DFT results

## BaSrTi2O6 (BST 50/50) [Pm]
rVV10 results
theoretical E_gap: 2.0 eV
observed: Ba0.5Sr0.5TiO3 (alloy, Pm-3m): optical gap = 3.2 eV (film, spin-coated at 8000 rpm on Si, annealed at 850 C, Tauc plot from reflectance)

## W2SSe3 [C2/m]
HSE06@PBE results
theoretical E_gap: 1.4 eV

## 1T-SnSSe
PBE+D3(BJ) results
theoretical E_gap: 0.8 eV
observed: SnSSe (alloy, P-3m1): band gap = 1.59 eV (nanostructure, diffuse reflectance)

## ZrWN2 [P63/mmc]
GGA-PBE results
theoretical E_gap: 0.0 eV

## AlB2As3 [P-3m1]
HSE06 hybrid DFT results
theoretical E_gap: 0.0 eV

## Cd2SSe [P-4m2], -2.4% biaxial strain in the (001) plane
PBE+rVV10L results
theoretical E_gap: 0.6 eV

## NiCrBr6, two-dimensional (2D) nanosheet
HSE06 hybrid DFT results
theoretical E_gap: 0.0 eV

## Li2CdPb [P-6m2]
DFT-LDA results
theoretical E_gap: 0.0 eV

## PbSeO3 [P21/m], -0.8% biaxial strain in the (001) plane
rVV10 results
theoretical E_gap: 2.7 eV
observed: unstrained PbSeO3 (P21/m): band gap = 3.17 eV

## CrLi2F6 [P42/mnm], -0.5% uniaxial strain along [001]
vdW-DF-C09 results
theoretical E_gap: 0.0 eV

## Sr2InNbN4 [C2/m]
LDA (VWN) results
theoretical E_gap: 0.4 eV

## L12 SnPd3 [Pm-3m], -0.5% uniaxial strain along [111]
HSE06 hybrid DFT results
theoretical E_gap: 0.0 eV

## Sn2Cd2S3Se [Cm]
PBE0 results
theoretical E_gap: 1.2 eV

## CuAgI2 [P3m1]
r2SCAN meta-GGA results
theoretical E_gap: 1.5 eV

## W3SeO12 [P4]
RPBE results
theoretical E_gap: 0.0 eV

## tetragonal tungsten silicide, -3% uniaxial strain along [100]
rev-vdW-DF2 results
theoretical E_gap: 0.0 eV
observed: WSi2 (hexagonal, P6222): band gap = 0.4 eV (film, resistivity vs temperature)

## AuNaCl2 [Amm2], on the lattice of NaAgCl2
PBE+D4 results
theoretical E_gap: 0.0 eV

## h-tungstia [P6/mmm], -0.5% uniaxial strain along [11-20]
HSE06@PBE results
theoretical E_gap: 2.2 eV
observed: WO3 (hexagonal, P6/mmm): optical gap = 3.17 eV (nanostructure, hydrothermal nanosheet film grown with 20% ethanol, UV-Vis Tauc plot)

## Pb5Zn3O8 [P4mm], on the lattice of Zn3Sn5O8
r²SCAN+rVV10 results
theoretical E_gap: 0.7 eV

## Ge5SiN8 [Pm]
HSEsol results
theoretical E_gap: 3.6 eV

## GaInAl2O6 [P-3m1], +1.6% biaxial strain in the (0001) plane
HSE06@PBE results
theoretical E_gap: 3.9 eV

## Li2NaO3 [Amm2]
HSE06@PBE results
theoretical E_gap: 4.2 eV

## SnMgCS [R3m]
GGA-PBEsol results
theoretical E_gap: 0.0 eV

## Sn2TiS5Se [P3m1]
PBE+D3(BJ) results
theoretical E_gap: 0.2 eV